Simulation summary

When a Ni interstitial defect in ordered Hf0.75Zr0.25N (P63/mmc, #194) is calculated with r2SCAN, the difference in total cell magnetic moment (with minus without one interstitial Ni atom) is 0.00 Bohr magnetons.

When C40 Si2Ta (P6422, #181) is calculated with r2SCAN, the minimum anti-site pair energy is 4.89 eV.

We ran r2SCAN+rVV10 on Zr3Cu4Ge2 (P-62m) and found that its modulus of elasticity in shear is 82 GPa and its modulus of elasticity in tension is 207 GPa.

When O4PrTa (P21/c, #14) is calculated with r2SCAN+rVV10, the average volume per atom is 13.3 Å3/atom.

We ran r2SCAN on CMn2Tc (Pnma, #62) and found that its net magnetic moment μ is 0.00 μ_B/atom.

When Sm3SbO3 (C2/m) is calculated with r2SCAN+rVV10, the average volume per atom is 19.8 Å3/atom. Measurements on Sm3SbO3 (C2/m) find a volume of 19.74 Å³/atom (293 K, diffraction).

When δ′-O3SiSr (element: Si) is calculated with r2SCAN-L, the sensitivity of the mean silicon-29 shielding constant to volume expansion is 0.11 ppm per % and the maximum ²⁹Si NMR span Ω is 120 ppm.

When BiGa7O28Si8 (P1, #1) is calculated with r2SCAN, the net magnetic moment μ is 0.00 μ_B/atom.

When FN2Ti2 (I4/mmm, #139) is calculated with r2SCAN, the heat of formation is -2.33 eV per atom.

We ran r2SCAN+rVV10 on AlHf2Si2 (Immm, #71) and found that its net magnetic moment μ is 0.00 μ_B/atom.

We ran r2SCAN on an Ir3Zr5(10-12) slab (P63/mcm, #193) and found that its workfunction is 3.90 eV.

When Fe2Li3Mn4O12 (P-1, #2) is calculated with r2SCAN, the average volume per atom is 10.0 Å3/atom.

We ran HSEsol on O5Sr2Zn3 (Amm2, #38) and found that its calculated energy band gap is 3.50 eV.

We ran r2SCAN+rVV10 on CoGe3Sr (I4mm, #107) and found that its modulus of elasticity in shear is 48 GPa and its modulus of elasticity in tension is 121 GPa.

When L21 Co2FeGa is calculated with r2SCAN, the current spin polarization (I_maj − I_min)/(I_maj + I_min) is 92 %, the ħω_p (minimum over directions) is 5.96 eV, the maximum directional plasma frequency ωp,max is 5.96 eV, the resistivity–mean free path product is 11.1 10⁻¹⁶ Ω m², the ρλ along the best axis is 11.1 10⁻¹⁶ Ω m² and the product of bulk resistivity and mean free path along the least favourable axis is 11.1 10⁻¹⁶ Ω m².

We ran r2SCAN on fluorite-type CoSi2 (Fm-3m, #225) and found that its modulus of elasticity in shear is 80 GPa and its modulus of elasticity in tension is 212 GPa. Measurements on CoSi2 (Fm-3m) find a Young's modulus of 160 GPa.

When MgN6Ti5 (C2/m, #12) is calculated with PBEsol, the K0 is 276 GPa.

When Ca3Ti2O7 (Cmc21) is calculated with r2SCAN, the surface V_O formation energy is 5.72 eV.

We ran r2SCAN+rVV10 on the (21-31) surface of Nd3Pt2 (R-3) and found that its workfunction is 3.20 eV.

We ran the study of adsorption in BEEF-vdW (on RPBE's structures) on the (110) surface of HfZr2Ni4Sb4 (P-42m) (slab: large) and found that its BEEF-vdW error estimate for E_ads(C) is 0.15 eV, its BEEF-vdW uncertainty in the adsorption energy of CH3 is 0.16 eV and its BEEF-vdW ensemble uncertainty in the adsorption energy difference between C and CH3 is 0.20 eV.

When AsCuGa2S2 (I-4m2, #119) is calculated with r2SCAN, the calculated energy band gap is 0.38 eV.

We ran r2SCAN on Cu7FeS8Se4Sn4 (P1, #1) and found that its net magnetic moment μ is 0.00 μ_B/atom.

When Bi24Ga7LuO48 (Cm, #8) is calculated with r2SCANh, the calculated energy band gap is 3.51 eV.

We ran r2SCAN on BaGe2Ru2 (Fddd, #70) and found that its K0 is 104 GPa.